Computed values

[PET-OMat-S (machine-learned potential)] BAlN2 in Pmc2_1: average κ_L at 300 K = 49.98 W/(m K), Tr(κ_L)/3 at 300 K with zero isotopic mass variance = 50.73 W/(m K)
[PET-MAD-S 1.6+D3(BJ) (machine-learned potential)] 3C-SiC: average κ_L at 300 K = 490.8 W/(m K), Tr(κ_L)/3 at 300 K with zero isotopic mass variance = 560.8 W/(m K) [experiment: thermal conductivity = 4.9 W/(cm K), or 490 W/(m K) (β)]
[PBEsol] NaCl (remark: doubtful): average κ_L at 300 K = 5.221 W/(m K), Tr(κ_L)/3 at 300 K with zero isotopic mass variance = 5.321 W/(m K) [experiment: thermal conductivity = 7.1 W/(m K) (300 K)]
[PET-OMAD-S (machine-learned potential)] calcite-type CdCO3, +0.75% [0001] uniaxial strain: average κ_L at 300 K = 3.714 W/(m K), lattice thermal conductivity perpendicular to the c axis at 300 K = 3.775 W/(m K), c-axis κ_lat at 300 K = 3.590 W/(m K), Tr(κ_L)/3 at 300 K with zero isotopic mass variance = 3.751 W/(m K)
[PET-MAD-S 1.6 (machine-learned potential)] Li2O in Fm-3m, under 6 GPa: average κ_L at 300 K = 41.87 W/(m K), Tr(κ_L)/3 at 300 K with zero isotopic mass variance = 44.95 W/(m K)
[PET-MAD-S 1.6 (machine-learned potential)] anatase TiO2, (110) biaxial strain, ε = +1.5%: average κ_L at 300 K = 7.758 W/(m K), lattice thermal conductivity perpendicular to the c axis at 300 K = 9.409 W/(m K), c-axis κ_lat at 300 K = 4.456 W/(m K), Tr(κ_L)/3 at 300 K with zero isotopic mass variance = 7.776 W/(m K) [experiment: TiO2 (I41/amd): thermal conductivity = 13.9 W/(m K) (film, 345 nm, in the basal plane, 295 K, beam-offset time-domain thermoreflectance), thermal conductivity = 4.3 W/(m K) (film, 345 nm, along c, 295 K, time-domain thermoreflectance); TiO2 (anatase, I41/amd): thermal conductivity = 5.7 W/(m K) (300 nm polycrystalline sputtered film, through-thickness, electrical conductivity below 3 S/m, pulsed light heating thermoreflectance)]
[PBEsol] cubic BAs: average κ_L at 300 K = 1165 W/(m K), Tr(κ_L)/3 at 300 K with zero isotopic mass variance = 1329 W/(m K) [experiment: thermal conductivity = 11.4 W/(cm K) (zincblende)]
[PET-OMAD-S+D3(BJ) (machine-learned potential)] GaAl2As2Sb in I-4m2 (remark: doubtful): average κ_L at 300 K = 25.81 W/(m K), lattice thermal conductivity perpendicular to the c axis at 300 K = 28.47 W/(m K), c-axis κ_lat at 300 K = 20.50 W/(m K), Tr(κ_L)/3 at 300 K with zero isotopic mass variance = 26.14 W/(m K)